At the r²SCAN level, ordered Mg0.5Zn0.5O (P3m1, no. 156) (+2% biaxial strain parallel to (0001)) shows a lattice constant a of 3.325 Å, a lattice constant c of 10.02 Å, a density of 4.214 g/cm³, a mean distance to the nearest neighbour of 1.985 Å, a shortest distance from O to its first shell of neighbours of 1.977 Å and a longest distance from O to its first shell of neighbours of 2.010 Å.

At the rVV10 level, TaNbPt2S6Se2 (Cm, no. 8) shows a lattice constant a of 11.48 Å, a lattice constant b of 7.068 Å, a lattice constant c of 8.234 Å, a density of 6.885 g/cm³, a mean distance to the nearest neighbour of 2.459 Å and a β of the conventional cell of 132.9 °.

According to PBEsol, nickelous oxide (R-3m, no. 166) (uniaxial [1-100] strain of -1%) has a lattice constant a of 2.903 Å, a lattice constant c of 7.119 Å, a density of 7.113 g/cm³, a mean distance to the nearest neighbour of 2.054 Å, a shortest distance from Ni to its first shell of neighbours of 2.054 Å and a longest distance from Ni to its first shell of neighbours of 2.061 Å. In the lab, unstrained NiO (NaCl type, rhombohedrally distorted, R-3m) shows a = 4.18 Å. In the lab, unstrained NiO (trigonal, R-3m) shows a density of 6.79 g/cm³ (296 K, X-ray density).

At the r²SCAN level, RuNi2Cu (P-6m2, no. 187) (+0.5% biaxial strain parallel to (11-20)) shows a lattice constant a of 2.582 Å, a lattice constant c of 8.149 Å, a density of 9.998 g/cm³, a mean distance to the nearest neighbour of 2.518 Å, a shortest distance from Ru to its first shell of neighbours of 2.527 Å and a longest distance from Ru to its first shell of neighbours of 2.582 Å.

At the PBEsol level, HfTi2C3 (P-3m1, no. 164) (external pressure of 10 GPa) shows a lattice constant a of 3.615 Å, a lattice constant c of 12.94 Å, a density of 7.038 g/cm³, a mean distance to the nearest neighbour of 2.080 Å, a shortest distance from Ti to its first shell of neighbours of 2.072 Å and a longest distance from Ti to its first shell of neighbours of 2.180 Å.

At the r²SCAN level, CdHgSe2 (Cm) shows a lattice constant a of 16.09 Å, a lattice constant b of 4.360 Å, a lattice constant c of 7.530 Å, a density of 6.691 g/cm³, a mean distance to the nearest neighbour of 2.661 Å and a β of the conventional cell of 117.8 °.

According to r²SCAN, CrRh2Sn (I4/mmm) (-2% uniaxial strain along [110]) has a lattice constant a of 4.063 Å, a lattice constant c of 7.264 Å, a density of 10.43 g/cm³, a mean distance to the nearest neighbour of 2.725 Å, a shortest distance from Rh to its first shell of neighbours of 2.725 Å and a longest distance from Rh to its first shell of neighbours of 2.900 Å. In the lab, unstrained CrRh2Sn (I4/mmm) shows a = 4.09, c = 7.16 Å.

At the r²SCAN level, Ti2Ag (I4/mmm) (-0.5% uniaxial strain along [001]) shows a lattice constant a of 2.948 Å, a lattice constant c of 11.78 Å, a density of 6.602 g/cm³, a mean distance to the nearest neighbour of 2.827 Å, a shortest distance from Ti to its first shell of neighbours of 2.790 Å and a longest distance from Ti to its first shell of neighbours of 2.948 Å. Experiment gives unstrained Ti2Ag (MoSi2 type (C11b), I4/mmm) a = 2.96, c = 11.85 Å (converted to the accepted unit cell).

According to r²SCAN, MgIrPtZn (F-43m, no. 216) has a lattice constant a of 6.112 Å, a density of 13.87 g/cm³ and a mean distance to the nearest neighbour of 2.647 Å.

At the r²SCAN level, TiSi3C4 (R3m, no. 160) shows a lattice constant a of 3.128 Å, a lattice constant c of 31.18 Å, a density of 3.397 g/cm³ and a mean distance to the nearest neighbour of 1.904 Å.

At the r²SCAN level, B4P2AsSb (P-4m2) (-1.5% uniaxial strain along [001]) shows a lattice constant a of 3.378 Å, a lattice constant c of 9.460 Å, a density of 4.642 g/cm³, a mean distance to the nearest neighbour of 2.029 Å, a shortest distance from B to its first shell of neighbours of 1.990 Å and a longest distance from B to its first shell of neighbours of 2.197 Å.

According to r²SCAN, Ir7Rh2 (P-31m, no. 162) has a lattice constant a of 4.697 Å, a lattice constant c of 6.638 Å, a density of 20.31 g/cm³ and a mean distance to the nearest neighbour of 2.703 Å.